1. RuAl2 in I4/mmm, under uniaxial strain of +2% in the [100] direction: GGA-PBEsol (remark: without LO-TO splitting) top optical phonon 449 cm⁻¹
2. YCr6Ge6 in P6/mmm, under uniaxial strain of +1% in the [0001] direction: revTPSS density of states within about 0.4 eV of the Fermi level 0.741 states/eV per atom
3. rock-salt NbC in Fm-3m: LDA density of states within about 0.2 eV of the Fermi level 0.373 states/eV per atom, mean Fermi velocity 8.000 10⁵ m/s
4. gallium monoselenide, 2D sheet, εxx = +1%, other strain components zero, x ∥ shortest lattice vector: r²SCAN energy relative to the unstrained cell 0.612 meV/atom, uniaxial stress, positive in tension 0.801 N/m
5. W3Mo4 in R-3m: optB88-vdW theoretical band gap 0.00 eV
6. CdSnGe2O7 in C2, under uniaxial strain of +2% in the [100] direction, other dimensions fixed: LAK mean electron mass 0.27 electron masses
7. In2GaAl3N6 in Cm: PBE+D4 (remark: doubtful: it includes the strain energy of another functional's geometry) energy of formation -0.84 eV per atom
8. anatase titanium(IV) oxide, under uniaxial strain of -2% in the [110] direction: HSEsol theoretical smallest direct gap 3.876 eV [expt.: unstrained TiO2 (anatase, I41/amd): smallest direct gap = 3.98 eV (experiment quoted from earlier work)]
9. Ta6AlSnC4 in P-6m2: PBEsol+SOC (remark: doubtful: it includes the strain energy of another functional's geometry) energy of formation -0.57 eV per atom
10. Cs2TeCl3I3 in R3m: revPBE hole mass (harmonic mean over directions) 1.591 m_e
11. rock-salt silver monochloride in Fm-3m: GGA-PBE (remark: without LO-TO splitting) top optical phonon 93 cm⁻¹ [expt.: highest zone-centre phonon = 119 cm⁻¹ (25 K, far-infrared reflection)]
12. InBPAs in P3m1: PET-MAD-S 1.6 (machine-learned potential) (remark: without LO-TO splitting) top optical phonon 687 cm⁻¹
13. chalcopyrite silver indium disulfide, ε_biax = -3% in the (110) plane, all other strains zero: r²SCAN hole mass (harmonic mean over directions) 0.362 m_e, energy relative to the unstrained cell 19.17 meV/atom, mean in-plane stress, positive in tension -4.407 GPa
14. AgCuAl in P3m1, -2.4% uniaxial strain along [0001]: GGA-PBE density of states within about 0.2 eV of the Fermi level 0.307 states/eV per atom, mean Fermi velocity 9.035 10⁵ m/s
15. LaYAl2O6 in R32, under uniaxial strain of +0.5% in the [0001] direction: GGA-PBE mean transverse strain -0.088 %
16. trigonal elemental selenium: r2SCAN+rVV10 (remark: doubtful: it relaxed to a cell whose proportions differ from the given one's by over 8%) energy relative to the C2/m structure -187.6 meV/atom
17. Ag3Pb3AuSb in Pmm2: GGA-PBEsol theoretical band gap 0.00 eV
18. ordered LaCl1.5Br1.5 in Pm, [010]–[001] shear strain: +1.8%: PBE0 theoretical band gap 5.72 eV
19. AlScO3 in P3m1: HSE theoretical smallest direct gap 5.283 eV
20. AuF2, sheet: r²SCAN work function 6.22 eV
21. ordered Hf0.25Zr0.5Ti0.25O2 in I-4, under uniaxial strain of +2% in the [110] direction: MACE-MPA-0 (machine-learned potential) volume 11.4 Å³ per atom
22. PdAu3Sn2 in C2/m: GGA-PBE shortest distance from Pd to its first shell of neighbours 2.783 Å, longest distance from Pd to its first shell of neighbours 3.469 Å
23. trisodium arsenide in P6_3/mmc: PET-OMat-S (machine-learned potential) lowest optical phonon at the zone centre (negative if imaginary) 56.56 cm⁻¹
24. Sn2GeSe6, 2D sheet, +1.5% in-plane biaxial strain: PET-OMat-S (machine-learned potential) (remark: without LO-TO splitting) top optical phonon 257 cm⁻¹